Calculated properties

crystal; symmetry; system; theory; theoretical smallest direct gap [eV]; experiment
PbTiO3; Pm-3m; on the lattice of PbCrO3; r²SCAN; 1.864; -
19H-SiC; -; -; GGA-PBE; 3.091; SiC (3C, F-43m): smallest direct gap = 6.0 eV (298 K)
monoclinic Li6BiAsO8; P2, no. 3; -; GGA-PBEsol; 1.990; -
tetragonal ordered In0.5Al0.5As; P-4m2, no. 115; at the lattice parameters of InAlP2; HSE; 2.164; -
cubic Cs2ZrI6; Fm-3m, no. 225; -1.6% equibiaxial strain in (001); PBE0@PBE; 3.544; -
monoclinic ordered Sn0.5Ge0.25Si0.25O2; Pm, no. 6; +1% equibiaxial strain in (001); HSE06@PBE; 2.817; -
trigonal ordered Mg0.5Zn0.5O; P3m1, no. 156; -; AM05; 1.804; Mg0.5Zn0.5O (alloy, P63mc): band gap = 4.5 eV (film)
cubic Ba2ZrPbO6; Fm-3m, no. 225; -; r²SCAN; 2.777; -
BaSnF6; R-3; +0.75% biaxial strain in the (0001) plane; HSE06@PBE; 7.715; -
cubic GeHfO3; Pm-3m, no. 221; -; GGA-PBE; 1.860; -
1T-HfSe2; P-3m1; -1% biaxial strain in the (0001) plane; PBE0; 2.726; unstrained HfSe2 (1T, P-3m1): smallest direct gap = 2.02 eV (reflectivity)
tetragonal Ca2AlTaO6; P4/mmm, no. 123; -; HSEsol; 3.609; -